Computed values

Ga₂NAs (P4̄m2)
functional: PET-OMAD-S (machine-learned potential)
lowest ω_opt(Γ) (< 0 if imaginary): 109.1 cm⁻¹

Al2AsSb (P3m1), +2% biaxial strain in the (0001) plane, other dimensions held
functional: GGA-PBEsol
lowest ω_opt(Γ) (< 0 if imaginary): 53.68 cm⁻¹

Ge5Si3 (P3m1), -1.6% uniaxial strain along [11-20]
functional: GFN1-xTB (tight binding)
lowest ω_opt(Γ) (< 0 if imaginary): 46.82 cm⁻¹

rock-salt TiN (Fm-3m), -0.5% uniaxial strain along [001]
functional: MEAM (force field)
lowest ω_opt(Γ) (< 0 if imaginary): 451.5 cm⁻¹

SiSn (Fm-3m), +0.75% biaxial strain in the (001) plane
functional: GGA-PBE
lowest ω_opt(Γ) (< 0 if imaginary): 169.7 cm⁻¹

Pb₂SeTe (P4/mmm)
functional: PET-OMAD-S (machine-learned potential)
lowest ω_opt(Γ) (< 0 if imaginary): -34.92 cm⁻¹

W₃Ti₃SiGe₂ (P6̄2m)
functional: PET-OMat-S (machine-learned potential)
lowest ω_opt(Γ) (< 0 if imaginary): 119.0 cm⁻¹

chalcopyrite AgAlSe2 (I-42d), -4.5% biaxial strain in the (100) plane, other dimensions held
functional: PET-OMAD-S+D3(BJ) (machine-learned potential)
lowest ω_opt(Γ) (< 0 if imaginary): -47.83 cm⁻¹

AlGaCu₂O₄ (P3̄m1), +1% uniaxial strain along [11-20], other dimensions held
functional: GGA-PBEsol
lowest ω_opt(Γ) (< 0 if imaginary): 61.33 cm⁻¹
orientationally averaged electronic relative permittivity ε_r,∞: 5.760
n_avg (long-wavelength limit, mean over directions): 2.400

AgPtMo₃W₃ (Pmmm)
functional: PET-MAD-S 1.6 (machine-learned potential)
lowest ω_opt(Γ) (< 0 if imaginary): 93.20 cm⁻¹

β-sodium disulfide, -1% uniaxial strain along [0001]
functional: GGA-PBE
lowest ω_opt(Γ) (< 0 if imaginary): 68.12 cm⁻¹

hcp elemental silver (P6₃/mmc)
functional: r²SCAN
lowest ω_opt(Γ) (< 0 if imaginary): 67.41 cm⁻¹

δ-AuSn (P63/mmc), -3% biaxial strain in the (11-20) plane
functional: PET-MAD-S 1.6 (machine-learned potential)
lowest ω_opt(Γ) (< 0 if imaginary): 43.51 cm⁻¹

MoWO₆ (P4/mmm)
functional: PET-MAD-S 1.6 (machine-learned potential)
lowest ω_opt(Γ) (< 0 if imaginary): -339.7 cm⁻¹

hcp gold
functional: EAM (force field)
lowest ω_opt(Γ) (< 0 if imaginary): 46.99 cm⁻¹

ZnO (F-43m), +3% uniaxial strain along [111], other dimensions held
functional: Tersoff (force field)
lowest ω_opt(Γ) (< 0 if imaginary): 632.1 cm⁻¹

hafnium ditelluride (P3̄m1)
functional: vdW-DF-cx
lowest ω_opt(Γ) (< 0 if imaginary): 99.44 cm⁻¹

Na₃Cl₂Br (P6̄m2)
functional: MACE-MPA-0 (machine-learned potential)
lowest ω_opt(Γ) (< 0 if imaginary): 49.26 cm⁻¹

columbite titania
functional: GGA-PBEsol
lowest ω_opt(Γ) (< 0 if imaginary): 147.1 cm⁻¹
orientationally averaged electronic relative permittivity ε_r,∞: 7.510
n_avg (long-wavelength limit, mean over directions): 2.740
observed: TiO2 (phase not stated): refractive index = 2.58; TiO2 (rutile, P42/mnm): electronic permittivity = 7.37 (weighted mean over directions)

Ni₆CoPt (P4/mmm)
functional: MACE-MPA-0 (machine-learned potential)
lowest ω_opt(Γ) (< 0 if imaginary): 113.6 cm⁻¹

SnTlZn₂Ti₁₂ (P6̄m2)
functional: GGA-PBEsol
lowest ω_opt(Γ) (< 0 if imaginary): 79.53 cm⁻¹

tungsten disulphide (P6₃/mmc), +3% biaxial strain in the (0001) plane, other dimensions held
functional: PBE+D3(BJ)
lowest ω_opt(Γ) (< 0 if imaginary): 25.31 cm⁻¹
orientationally averaged electronic relative permittivity ε_r,∞: 11.86
n_avg (long-wavelength limit, mean over directions): 3.444
observed: unstrained WS2 (3R, R3m): electronic permittivity = 19 (in the basal plane, 298 K, derived from reflectance at 0.83 um); unstrained WS2 (P63/mmc): refractive index = 3.75 (at 1550 nm, in the basal plane, spectroscopic ellipsometry)

WMgCu₂O₆ (R3)
functional: PET-OMat-S (machine-learned potential)
lowest ω_opt(Γ) (< 0 if imaginary): -100.7 cm⁻¹

Ga₄PBi₂Sb (I4̄2m)
functional: PBE+D3
lowest ω_opt(Γ) (< 0 if imaginary): 45.33 cm⁻¹

Cu₂SiO₄ (I4₁/amd)
functional: SevenNet-l3i5 (machine-learned potential)
lowest ω_opt(Γ) (< 0 if imaginary): 85.90 cm⁻¹

LiBaAs (P-6m2), +2.4% biaxial strain in the (0001) plane
functional: GGA-PBE
lowest ω_opt(Γ) (< 0 if imaginary): 69.28 cm⁻¹

HgPb₃STe₃ (P3m1)
functional: PET-OMat-S (machine-learned potential)
lowest ω_opt(Γ) (< 0 if imaginary): 16.11 cm⁻¹

cuprite dicopper oxide, -3% uniaxial strain along [111]
functional: PET-MAD-S 1.6 (machine-learned potential)
lowest ω_opt(Γ) (< 0 if imaginary): 57.70 cm⁻¹

PtCo5Al2 (R-3m)
functional: EAM (force field)
lowest ω_opt(Γ) (< 0 if imaginary): 90.19 cm⁻¹

Ge₂Sn (P3̄m1)
functional: GGA-PBE
lowest ω_opt(Γ) (< 0 if imaginary): 42.12 cm⁻¹

AlInPAs (P3m1), +3% uniaxial strain along [11-20]
functional: PET-MAD-S 1.6 (machine-learned potential)
lowest ω_opt(Γ) (< 0 if imaginary): 73.92 cm⁻¹

silicon carbide (P6₃/mmc)
functional: LDA
lowest ω_opt(Γ) (< 0 if imaginary): 183.6 cm⁻¹